| compound | space group | functional | remark | volume [Å³ per atom] | observed |
|---|---|---|---|---|---|
| InGaAl2O6 | Cm | MACE-MPA-0 (machine-learned potential) | - | 11.3 | - |
| ferroelectric LiNbO3 | R3c | PBE | - | 10.9 | volume 10.62 Å³/atom (300 K, diffraction) |
| LaThZn | Ima2 | r2SCAN | - | 27.5 | - |
| TiSi3O8 | P3m1 | rigid-ion Morse (force field) | - | 18.5 | - |
| rhombohedral Sb | - | PBEsol | - | 29.8 | volume 30.20 Å³/atom (diffraction) |
| SnPb2SiO8 | P2 | SevenNet-l3i5 (machine-learned potential) | - | 12.2 | - |
| TlGaS2 | P3m1 | PBE+D3(BJ) | - | 24.1 | - |
| ordered Ta1.5Nb0.5O5 | Pm | MACE-MPA-0 (machine-learned potential) | doubtful: it relaxed to a cell whose proportions differ from the given one's by over 8% | 17.5 | - |
| NaBaGa3P4 | P-43m | PET-MAD-S 1.6 (machine-learned potential) | - | 26.0 | - |
| YInN2 | R-3m | PBE | - | 13.8 | - |
| Sc2SbAsSe4Te2 | Pm | LDA | - | 24.7 | - |
| AlGa3Te2Se2 | P3m1 | PBE+D3(BJ) | - | 27.2 | - |